Calculations on Ge3Si3N8 (space group R3) with PET-OMat-S (machine-learned potential) yield a shear modulus (Hill average) of 121.9 GPa, a Young's modulus (Hill average) of 307.9 GPa, an elastic constant C11 of 405.5 GPa, an elastic constant C12 of 132.8 GPa, an elastic constant C13 of 108.5 GPa and an elastic constant C33 of 439.9 GPa.
With MACE-MPA-0+D3(BJ) (machine-learned potential), we obtain for LaLuSe₃ (space group P2₁/m) (remark: doubtful: it relaxed to a cell whose proportions differ from the given one's by over 8%) a shear modulus (Hill average) of 22.17 GPa, a Young's modulus (Hill average) of 57.18 GPa, a Poisson's ratio (Hill average) of 0.289, a longitudinal speed of sound in a polycrystal of 3.358 km/s, a transverse speed of sound in a polycrystal of 1.828 km/s and an elastic Debye temperature of 201.0 K.
With EAM (force field), we obtain for WAg (space group Cmmm) (remark: doubtful: the cell is unstable against strain in DFT) a shear modulus (Hill average) of 64.29 GPa, a Young's modulus (Hill average) of 174.8 GPa, a Poisson's ratio (Hill average) of 0.359, a longitudinal speed of sound in a polycrystal of 4.539 km/s, a transverse speed of sound in a polycrystal of 2.126 km/s and an elastic Debye temperature of 277.0 K.
Calculations on Ga6P3As2Sb (space group P3m1) with PET-OMAD-S (machine-learned potential) yield a shear modulus (Hill average) of 35.65 GPa, a Young's modulus (Hill average) of 90.58 GPa, an elastic constant C11 of 114.8 GPa, an elastic constant C12 of 47.05 GPa, an elastic constant C13 of 31.54 GPa and an elastic constant C33 of 142.8 GPa.
Calculations on Ca3MgO4 (space group P4/mmm) with SevenNet-0 (machine-learned potential) yield a shear modulus (Hill average) of 69.97 GPa, a Young's modulus (Hill average) of 172.7 GPa, an elastic constant C11 of 200.1 GPa, an elastic constant C12 of 58.48 GPa, an elastic constant C13 of 63.24 GPa and an elastic constant C33 of 202.8 GPa.
Calculations on CaY₂FeO₆ (space group R3̄) with MACE-MPA-0 (machine-learned potential) yield a shear modulus (Hill average) of 34.42 GPa, a Young's modulus (Hill average) of 90.77 GPa, an elastic constant C11 of 219.0 GPa, an elastic constant C12 of 87.80 GPa, an elastic constant C13 of 21.26 GPa and an elastic constant C33 of 115.8 GPa.
With PET-OMat-S (machine-learned potential), we obtain for Sr2MnBiO6 (space group Fm-3m) a shear modulus (Hill average) of 60.62 GPa, a Young's modulus (Hill average) of 156.9 GPa, an elastic constant C11 of 224.4 GPa, an elastic constant C12 of 78.09 GPa and an elastic constant C44 of 53.45 GPa.
Calculations on InTe (indium monotelluride) (space group R3m) with PBE+D3(BJ) yield a shear modulus (Hill average) of 13.53 GPa, a Young's modulus (Hill average) of 34.12 GPa, an energy relative to the P63/mmc structure of -2.94 meV/atom and a Poisson's ratio (Hill average) of 0.261.
Calculations on ordered Mg₂Sn₀.₅Ge₀.₅ (space group P4/mmm) with revPBE yield a shear modulus (Hill average) of 30.41 GPa, a Young's modulus (Hill average) of 73.85 GPa, an elastic constant C11 of 80.33 GPa, an elastic constant C12 of 23.68 GPa, an elastic constant C13 of 24.32 GPa and an elastic constant C33 of 82.24 GPa.
Calculations on rock-salt indium nitride with LAK yield a shear modulus (Hill average) of 101.4 GPa, a Young's modulus (Hill average) of 253.3 GPa, an elastic constant C11 of 264.7 GPa, an elastic constant C12 of 120.3 GPa and an elastic constant C44 of 127.2 GPa.
Calculations on MnFeIr3Ni3 (space group P-4m2) with PET-OMat-S (machine-learned potential) yield a shear modulus (Hill average) of 110.5 GPa, a Young's modulus (Hill average) of 270.5 GPa, an elastic constant C11 of 257.0 GPa, an elastic constant C12 of 125.6 GPa, an elastic constant C13 of 108.6 GPa and an elastic constant C33 of 272.8 GPa.
Calculations on InGaSe2 (space group R3m) with PET-MAD-S 1.6+D3(BJ) (machine-learned potential) yield a shear modulus (Hill average) of 17.76 GPa, a Young's modulus (Hill average) of 44.66 GPa, an elastic constant C11 of 81.26 GPa, an elastic constant C12 of 23.65 GPa, an elastic constant C13 of 12.46 GPa and an elastic constant C33 of 38.63 GPa.
With PET-OMat-S (machine-learned potential), we obtain for ordered MgS₀.₅Te₀.₂₅Se₀.₂₅ (space group P4̄m2) a shear modulus (Hill average) of 14.31 GPa, a Young's modulus (Hill average) of 38.85 GPa, an elastic constant C11 of 70.22 GPa, an elastic constant C12 of 26.74 GPa, an elastic constant C13 of 40.31 GPa and an elastic constant C33 of 53.36 GPa.
Calculations on ordered AlP₀.₅Sb₀.₅ (space group P4̄m2) with PET-OMat-S (machine-learned potential) yield a shear modulus (Hill average) of 35.11 GPa, a Young's modulus (Hill average) of 88.78 GPa, an elastic constant C11 of 119.6 GPa, an elastic constant C12 of 23.41 GPa, an elastic constant C13 of 45.37 GPa and an elastic constant C33 of 97.09 GPa.
With MACE-MPA-0 (machine-learned potential), we obtain for HfTiV2O8 (space group Cm) a shear modulus (Hill average) of 49.16 GPa and a Young's modulus (Hill average) of 131.7 GPa.
Calculations on In₃PAs₂ (space group I4̄m2) with GFN1-xTB (tight binding) yield a shear modulus (Hill average) of 16.86 GPa, a Young's modulus (Hill average) of 46.07 GPa, an elastic constant C11 of 84.37 GPa, an elastic constant C12 of 37.65 GPa, an elastic constant C13 of 49.70 GPa and an elastic constant C33 of 72.85 GPa.
With PET-OMAD-S (machine-learned potential), we obtain for Cd2HgSeTe2 (space group I-4m2) a shear modulus (Hill average) of 12.32 GPa, a Young's modulus (Hill average) of 33.76 GPa, an elastic constant C11 of 64.89 GPa, an elastic constant C12 of 26.72 GPa, an elastic constant C13 of 38.70 GPa and an elastic constant C33 of 50.78 GPa.
With GFN1-xTB (tight binding), we obtain for Ga2Al2As3Sb (space group Pm) a shear modulus (Hill average) of 25.42 GPa, a Young's modulus (Hill average) of 66.94 GPa, a Poisson's ratio (Hill average) of 0.317, a Vickers hardness (empirical estimate) of 3.838 GPa, a longitudinal speed of sound in a polycrystal of 4.493 km/s and a transverse speed of sound in a polycrystal of 2.326 km/s.
With PET-OMat-S (machine-learned potential), we obtain for Nb₃Ti₂N₅ (space group I4/mmm) a shear modulus (Hill average) of 119.6 GPa, a Young's modulus (Hill average) of 314.2 GPa, an elastic constant C11 of 466.1 GPa, an elastic constant C12 of 265.5 GPa, an elastic constant C13 of 138.5 GPa and an elastic constant C33 of 516.7 GPa.
Calculations on ordered Cd₀.₅Hg₀.₅BeS₂ (space group P3m1) with PET-OMat-S (machine-learned potential) yield a shear modulus (Hill average) of 26.27 GPa, a Young's modulus (Hill average) of 69.23 GPa, an elastic constant C11 of 84.78 GPa, an elastic constant C12 of 42.37 GPa, an elastic constant C13 of 44.78 GPa and an elastic constant C33 of 157.3 GPa.
With PET-OMat-S (machine-learned potential), we obtain for TiCrCSi (space group R3m) a shear modulus (Hill average) of 31.23 GPa, a Young's modulus (Hill average) of 87.98 GPa, an elastic constant C11 of 239.4 GPa, an elastic constant C12 of 108.1 GPa, an elastic constant C13 of 121.7 GPa and an elastic constant C33 of 269.1 GPa.
Calculations on BiSbSTe2 (space group R3m) with DFT (LDA) yield a shear modulus (Hill average) of 24.51 GPa, a Young's modulus (Hill average) of 61.14 GPa, an elastic constant C11 of 91.64 GPa, an elastic constant C12 of 24.15 GPa, an elastic constant C13 of 26.24 GPa and an elastic constant C33 of 45.52 GPa.
With MACE-MPA-0 (machine-learned potential), we obtain for Sc₂YAlO₆ (space group P6̄m2) a shear modulus (Hill average) of 47.48 GPa, a Young's modulus (Hill average) of 128.3 GPa, an elastic constant C11 of 215.5 GPa, an elastic constant C12 of 161.7 GPa, an elastic constant C13 of 87.25 GPa and an elastic constant C33 of 204.1 GPa.
Calculations on Ba₂TiNbO₆ (space group P4/mmm) with MACE-MPA-0 (machine-learned potential) yield a shear modulus (Hill average) of 87.57 GPa, a Young's modulus (Hill average) of 221.7 GPa, an elastic constant C11 of 285.7 GPa, an elastic constant C12 of 96.84 GPa, an elastic constant C13 of 98.71 GPa and an elastic constant C33 of 263.3 GPa.
Calculations on W₂IrPt (space group Pmm2) with PET-OMat-S (machine-learned potential) yield a shear modulus (Hill average) of 160.0 GPa, a Young's modulus (Hill average) of 407.1 GPa, a Poisson's ratio (Hill average) of 0.272, a longitudinal speed of sound in a polycrystal of 5.001 km/s, a transverse speed of sound in a polycrystal of 2.800 km/s and an elastic Debye temperature of 373.3 K.
Calculations on ZnSe (zinc selenide) (space group P4/nmm) with PBE+D3(BJ) yield a shear modulus (Hill average) of 20.79 GPa, a Young's modulus (Hill average) of 50.73 GPa, an energy relative to the zinc blende structure of 166.6 meV/atom and a Poisson's ratio (Hill average) of 0.220. Experiment gives ZnSe (F-43m) a shear modulus of 29.1 GPa. Experiment gives ZnSe (cubic, F-43m) a Young's modulus of 67.2 GPa. Experiment gives ZnSe (sphalerite, F-43m) a Poisson's ratio of 0.28 (CVD material).
Calculations on Rb₂Cs₂PI (space group R3̄m) with PBE+D3(BJ) yield a shear modulus (Hill average) of 3.24 GPa, a Young's modulus (Hill average) of 8.64 GPa, an elastic constant C11 of 14.31 GPa, an elastic constant C12 of 8.66 GPa, an elastic constant C13 of 6.03 GPa and an elastic constant C33 of 9.92 GPa.
Calculations on Cs2VPbI6 (space group Fm-3m) with DFT-PBEsol yield a shear modulus (Hill average) of 10.02 GPa, a Young's modulus (Hill average) of 26.07 GPa, an elastic constant C11 of 47.53 GPa, an elastic constant C12 of 8.96 GPa, an elastic constant C44 of 6.26 GPa and a largest spin moment on one atom of 2.566 μB.
Calculations on wurtzite cadmium selenide (space group P6₃mc) with DFT-PBEsol yield a shear modulus (Hill average) of 14.81 GPa, a Young's modulus (Hill average) of 40.60 GPa, an elastic constant C11 of 73.00 GPa, an elastic constant C12 of 44.56 GPa and an elastic constant C13 of 38.03 GPa. Experiment gives it a shear modulus of 15.29 GPa (polycrystal, 295 K, from pulse-echo speeds of sound), a Young's modulus of 42 GPa, a C11 of 74 GPa (hexagonal, class 6mm), a C12 of 45.2 GPa and a C13 of 39.3 GPa (hexagonal, point group 6mm, single crystal).
With PET-OMAD-S (machine-learned potential), we obtain for GaInAsBi (space group R3m) a shear modulus (Hill average) of 20.27 GPa, a Young's modulus (Hill average) of 52.95 GPa, an elastic constant C11 of 77.55 GPa, an elastic constant C12 of 32.53 GPa, an elastic constant C13 of 26.24 GPa and an elastic constant C33 of 84.44 GPa.
Calculations on ordered Sn₀.₂₅Si₀.₇₅ (space group P4̄m2) with MACE-MPA-0 (machine-learned potential) yield a shear modulus (Hill average) of 31.84 GPa, a Young's modulus (Hill average) of 83.55 GPa, an elastic constant C11 of 119.9 GPa, an elastic constant C12 of 41.74 GPa, an elastic constant C13 of 59.28 GPa and an elastic constant C33 of 107.0 GPa.
With PBE+D3(BJ), we obtain for MgGeN2 (space group P3m1) (remark: doubtful) a shear modulus (Hill average) of 64.63 GPa, a Young's modulus (Hill average) of 164.9 GPa, an elastic constant C11 of 219.0 GPa, an elastic constant C12 of 87.11 GPa, an elastic constant C13 of 56.85 GPa and an elastic constant C33 of 266.0 GPa.